Simulation summary

Compound; Symmetry; Case; Functional; Remark; Atomic volume [Å^3/atom]; experimental value
tetragonal Mg2TeS; P-4m2, #115; -; PET-OMat-S (machine-learned potential); -; 28.3; -
hexagonal HfTiN2; P-6m2, #187; -; optB88-vdW; -; 10.6; -
Li2SnWSe6; R3; -; PBEsol; -; 24.1; -
orthorhombic ScGaO3; Pnma, #62; -; r2SCAN+rVV10; -; 10.0; -
tetragonal Fe2Si3; P-4c2, #116; biaxially strained by +0.75% in the (001) plane; PBEsol; -; 11.8; -
rhombohedral ScAlN2; R-3m, #166; -; PBEsol; -; 9.7; -
cubic Ga4SbAs3; P-43m, #215; -; GFN1-xTB (tight binding); -; 25.3; -
orthorhombic Mo2Se3Te; Imm2, #44; biaxially strained by -1.5% in the (010) plane; rev-vdW-DF2; -; 21.3; -
hexagonal YSc; P-6m2, #187; biaxially strained by -2.4% in the (0001) plane; SCAN; -; 27.9; -
tetragonal NiAg2Cu4; I4mm, #107; biaxially strained by -3% in the (001) plane; EAM (force field); -; 13.4; -
orthorhombic Ru3Ni; Cmc21, #36; -; PBE; -; 13.1; -
tetragonal Sr3Hf2ZrO9; P4/mmm, #123; biaxially strained by -3% in the (001) plane; PBEsol; -; 13.2; -
GeSi3; R3m; at 0.5 GPa; Tersoff (force field); -; 20.5; -
ScAl4BN6; P3m1; at 3 GPa; SevenNet-l3i5 (machine-learned potential); -; 10.4; -
tetragonal CuNi3; I4/mmm, #139; pressurized to 6 GPa; PBEsol; -; 10.4; -
trigonal copper gallium sulfide; P3m1, #156; -; PBE; -; 19.5; CuGaS2 (I-42d): volume 18.72 Å³/atom (diffraction)
trigonal Sc2AlGaN4; P3m1, #156; [1-100] axis strained uniaxially by -1.2%; PBEsol; -; 12.5; -
orthorhombic zirconia; Pca21, #29; [100] axis strained uniaxially by +1.2%; rigid-ion Morse (force field); -; 11.5; unstrained ZrO2 (Pca21): volume 11.28 Å³/atom (diffraction)
trigonal SnZnO2; P3m1, #156; -; PBE; -; 16.5; -
NbWO5; Amm2; -; LDA; doubtful: this method may have relaxed the cell to another structure than the given one; 13.1; -
PbLaAlO4; I4mm; -; r2SCAN; -; 12.9; -
monoclinic In2Ga2PSbAs2; C2, #5; pressurized to 2 GPa; PBE+D3; -; 26.0; -
rhombohedral Ge3Si3N8; R3, #146; biaxially strained by +2% in the (10-10) plane; PET-OMat-S (machine-learned potential); -; 11.0; -
wurtzite lithium chloride; -; -; PBEsol; -; 20.1; LiCl (Fm-3m): volume 17.00 Å³/atom (diffraction)